BaPtSb (P-6m2): theory against experiment

Lattice constant c
- calculated, PBEsol: 4.883 Å
- calculated, PBE: 4.946 Å
- calculated, r2SCAN: 4.956 Å
- expt.: 4.884 Å (ordered AlB2 type)

Band gap
- calculated, BLYP: 0.00 eV
- calculated, rSCAN: 0.00 eV
- calculated, TPSS: 0.00 eV
- calculated, r2SCAN: 0.00 eV
- calculated, LDA+SOC: 0.00 eV
- calculated, PBE: 0.00 eV
- calculated, PBEsol: 0.00 eV
- calculated, MGGAC: 0.00 eV
- calculated, HSE06: 0.00 eV
- calculated, HSEsol+SOC: 0.00 eV
- calculated, r²SCAN+rVV10: 0.00 eV
- calculated, LAK: 0.00 eV
- calculated, RPBE: 0.00 eV
- calculated, LDA: 0.00 eV
- expt.: 0 eV (a metal, no gap)